compound  symmetry  system  method  remark  result  experimental value
AlInTa2  I-4m2  -  WC  -  volume 17.9 Å³ per atom  -
GaIn3NAs3  Cm  -  HSE06  doubtful: the cell and its end members may not have kept one structure  energy of mixing from Ga4NAs3 and In4NAs3 in the Cm structure 82.10 meV/atom  -
Zn2SrBaSi2  P-3m1  -  SG4  -  volume 24.5 Å³ per atom  -
SrIrZn2  R3m  -  PBEsol  -  formation energy -0.24 eV per atom  -
GaRuMg  Pmmm  (100)-plane biaxial strain: +0.8%  SG4  without LO-TO splitting  highest zone-center phonon 317 cm⁻¹  -
Al2In3Zr3  P-62m  -  optB88-vdW  -  computed band gap 0.00 eV  -
LuHBr2  P63/mmc  -  HSE06+D3(BJ)  -  computed smallest direct gap 4.630 eV; hole mass (harmonic mean over directions) 0.958 m_e  -
tetragonal ZrO2  -  [001] axis strained uniaxially by -2%  rigid-ion Morse (force field)  doubtful  volume 10.9 Å³ per atom  unstrained ZrO2 (P42/nmc): volume = 11.16 Å³/atom (diffraction)
Mn3MgSeTe3  C2  at the lattice parameters of MgMn3STe3  HISS  doubtful  largest spin moment on one atom 4.614 μB  -
Al2In2P3As  R3m  (0001) plane strained biaxially by +3%, remaining dimensions unchanged  HSE06  -  mean distance to the nearest neighbour 2.477 Å; shortest distance from In to its first shell of neighbours 2.566 Å; longest distance from In to its first shell of neighbours 2.654 Å  -
KGeO6I  P312  -  PBEsol+D3(BJ)  doubtful  hole mass (harmonic mean over directions) 4.939 m_e  -
Y4In3GaSe2  Pm  -  PET-OMAD-S (machine-learned potential)  -  shear modulus (Hill average) 41.15 GPa; Young's modulus (Hill average) 102.7 GPa; highest zone-centre vibration of the computed cell 231.6 cm⁻¹; energy of mixing from Y2Ga2Se and Y2In2Se in the R-3m structure 9.394 meV/atom; Poisson's ratio (Hill average) 0.247; longitudinal speed of sound in a polycrystal 4.372 km/s  -
CdPbSe2  C2/m  -  mBEEF  doubtful: it includes the strain energy of another functional's geometry  formation energy -0.49 eV per atom  -
CdSc3C  Pm-3m  -  HSE06  -  formation energy -0.58 eV per atom  -
SnPb3S4  R-3m  (0001)-plane biaxial strain: -1.2%  HISS  -  volume 25.5 Å³ per atom  -
NiPd4  I4/mmm  [110] axis strained uniaxially by -1%  PBEsol  without LO-TO splitting  highest zone-center phonon 248 cm⁻¹  -